- C$_{10}$HfSi$_8$Ti [#8]: DFT-PBE volume 11.3 Å³/atom
- Ge$_2$PdPt [#31]: DFT (LDA) volume 15.8 Å³/atom
- stishovite (SiO2) [P42/mnm]: DFT-PBE volume 8.0 Å³/atom; vs measured: volume = 7.75 Å³/atom (diffraction)
- Ge$_3$PbSi$_2$ [#44]: DFT-PBEsol volume 24.2 Å³/atom
- BeGaTa$_3$ [#65]: PET-OMat-S (machine-learned potential) volume 15.5 Å³/atom
- Co$_3$Ni$_3$S$_2$Sn$_4$Te$_2$ [#8]: DFT (LDA) volume 16.5 Å³/atom
- CuAu-ordered AlGaN$_2$ [#115]: SevenNet-0+D3(BJ) (machine-learned potential) volume 10.9 Å³/atom
- AlGa$_2$InS$_6$ [#146]: PET-OMat-S (machine-learned potential) volume 19.5 Å³/atom
- ClPZn$_2$ [#156]: PBEsol+D3(BJ) volume 21.2 Å³/atom
- Na3YIn2S6 [C2/m]: DFT (LDA) volume 20.6 Å³/atom
- indium monosulfide [#187]: PBE+D3(BJ) volume 26.0 Å³/atom; vs measured: InS (Pnnm): volume = 23.29 Å³/atom (diffraction)
- IrCoGeSi [P21]: DFT-PBEsol volume 12.7 Å³/atom
- BiSSbTe$_2$ [#8]: PBE+D3(BJ) volume 29.5 Å³/atom
- γ-zirconium monohydride [#131]: DFT-PBE volume 13.1 Å³/atom; vs measured: volume = 13.01 Å³/atom (diffraction)
- GaN$_{10}$Sc$_6$Y$_3$ [#38]: DFT-PBEsol volume 12.1 Å³/atom
- bismuth oxyselenide [#139]: DFT (LDA) volume 18.3 Å³/atom; vs measured: volume = 18.49 Å³/atom (diffraction)
- Bi$_2$MnSe$_2$Te$_2$ [#160]: PBE+D3(BJ) volume 27.8 Å³/atom
- Hg$_2$STe [#31]: DFT-PBEsol volume 29.8 Å³/atom
- Mg2Zn2S3Se [Pmm2]: DFT-PBEsol volume 21.6 Å³/atom
- Cs3ScV2O8 [P-3m1]: CHGNet 0.3.0 (machine-learned potential) volume 18.8 Å³/atom
- AuGaTe$_2$ [#8]: PET-MAD-S 1.6 (machine-learned potential) volume 30.8 Å³/atom
- SSeW [#160]: PET-MAD-S 1.6+D3(BJ) (machine-learned potential) volume 19.2 Å³/atom
- tetragonal lanthanum dicarbide [#139]: DFT-r2SCAN volume 17.1 Å³/atom; vs measured: volume = 16.95 Å³/atom (diffraction)
- Ba$_2$Hf$_3$O$_{12}$Sn$_2$Zr [#8]: DFT-PBE volume 14.8 Å³/atom